Computed values

monoclinic Mg1 O6 Zn5 (Cm) | DFT (PBEsol) | lattice constant a 11.82 Å | lattice constant b 3.249 Å | lattice constant c 7.652 Å
trigonal S4 Sn1 Ti1 (P-3m1), Cl_{S} (next to 3 Ti), 1 out of 16 | PBE+D3(BJ) | lattice constant a 3.533 Å | lattice constant c 11.40 Å | mean distance from the doped site to its 3 nearest neighbours 2.579 Å | change in volume per atom 0.521 %
cubic Si7 Sn1 (P-43m), In_{Si} (next to 4 Si), 1 out of 28 | r2SCAN meta-GGA | lattice constant a 5.611 Å | mean distance from the doped site to its 4 nearest neighbours 2.565 Å | change in volume per atom 1.784 %
HfZrSi2O8 (I-4m2), Sb substituting for Si (site 1 of 2), 1 in 6 | DFT (PBEsol) | lattice constant a 6.608 Å | lattice constant c 6.099 Å | mean distance from the doped site to its 4 nearest neighbours 1.942 Å | change in volume per atom 2.635 %
trigonal In1 N3 Sc1 Y1 (P3m1), Pb_{In}, 1 out of 4 | r2SCAN meta-GGA | lattice constant a 3.360 Å | lattice constant c 8.107 Å | mean distance from the doped site to its 6 nearest neighbours 2.445 Å | change in volume per atom 2.309 %
orthorhombic Mo2 Nb1 S8 W1 (Pmm2) | rev-vdW-DF2 | lattice constant a 3.211 Å | lattice constant b 12.16 Å | lattice constant c 5.564 Å
K2TaCl6 (I4/mmm) | DFT (PBE) | lattice constant a 7.133 Å | lattice constant c 10.09 Å | density 3.051 g/cm³ | mean distance to the nearest neighbour 2.672 Å | mean distance from K to its 12 nearest neighbours 3.569 Å [expt.: K2TaCl6 (phase not stated): density 3.017 g/cm³]
monoclinic Cu3 In2 O6 Sc1 (C2/m), Cl_{O} (site 1 of 2), 1 out of 18 | DFT (PBEsol) | lattice constant a 5.736 Å | lattice constant b 9.965 Å | lattice constant c 6.099 Å | mean distance from the doped site to its nearest neighbour 2.181 Å | change in volume per atom 2.917 %
rhombohedral N7 Sc4 Y3 (R3m), Pb_{Sc} (site 2 of 4), 1 out of 12 | r2SCAN meta-GGA | lattice constant a 3.323 Å | lattice constant c 56.86 Å | mean distance from the doped site to its 6 nearest neighbours 2.427 Å | change in volume per atom 1.398 %
monoclinic Al2 Ga2 Ge1 O8 (Cm) | DFT (PBEsol) | lattice constant a 11.94 Å | lattice constant b 2.964 Å | lattice constant c 9.287 Å
trigonal Ga1 In3 Se3 Te1 (P3m1) | PBE+D3(BJ) | lattice constant a 4.043 Å | lattice constant c 16.50 Å
hexagonal As2 Hf3 S3 (P-62m), Ge_{As}, 1 out of 6 | DFT (PBE) | lattice constant a 7.176 Å | lattice constant c 3.687 Å | mean distance from the doped site to its 6 nearest neighbours 2.887 Å | change in volume per atom -0.105 %
cubic Co4 Nb1 Ti1 (F-43m), Mo_{Nb}, 1 out of 4 | DFT (PBEsol) | lattice constant a 6.577 Å | mean distance from the doped site to its 16 nearest neighbours 2.737 Å | change in volume per atom -0.656 %
trigonal Sn1 Te4 Ti1 (P3m1) | PBE+D3(BJ) | lattice constant a 3.917 Å | lattice constant c 12.87 Å
orthorhombic O1 Rb1 S1 Y1 (Pmm2) | DFT (PBEsol) | lattice constant a 3.726 Å | lattice constant b 4.335 Å | lattice constant c 6.846 Å
InGaSeTe (P-6m2) | PBE+D3(BJ) | lattice constant a 4.063 Å | lattice constant c 16.42 Å
alpha-Ga₄GeO₈ | DFT (PBE) | lattice constant a 12.40 Å | lattice constant b 3.044 Å | lattice constant c 9.516 Å [expt.: a = 12.169, b = 3.005, c = 9.414 Å (diffraction, on the paper's own axes)]
zinc-blende CdTe (F-43m) | DFT (PBEsol) | lattice constant a 6.492 Å [expt.: a = 6.48 Å (β, cubic)]
GaAlN2, (110) film, about 8 Å thick ({100} on the underlying cubic axes) | DFT (PBEsol) | lattice constant a 4.138 Å | lattice constant b 4.142 Å | mean distance to the nearest neighbour 2.042 Å | height between the outermost atoms 6.352 Å
orthorhombic Cd2 Hg1 S1 Se2 (Imm2), Ga_{Hg}, 1 out of 5 | DFT (PBEsol) | lattice constant a 4.221 Å | lattice constant b 4.295 Å | lattice constant c 17.86 Å | mean distance from the doped site to its 4 nearest neighbours 2.419 Å | change in volume per atom -0.675 %
trigonal Bi1 Sb5 Te6 (P3m1), Se_{Te} (site 1 of 6), 1 out of 18 | PBE+D3(BJ) | lattice constant a 4.299 Å | lattice constant c 23.42 Å | mean distance from the doped site to its 3 nearest neighbours 2.840 Å | change in volume per atom -0.724 %
chalcopyrite copper indium diselenide (I-42d), Hg_{In}, 1 out of 8 | r2SCAN meta-GGA | lattice constant a 5.789 Å | lattice constant c 11.72 Å | mean distance from the doped site to its 4 nearest neighbours 2.666 Å | change in volume per atom -0.130 %
tetragonal yttrium oxytelluride (I4/mmm) | r2SCAN meta-GGA | lattice constant a 3.925 Å | lattice constant c 12.46 Å
hexagonal lithium iodate | DFT (PBE) | lattice constant a 5.533 Å | lattice constant c 5.296 Å [expt.: a = 5.481 Å]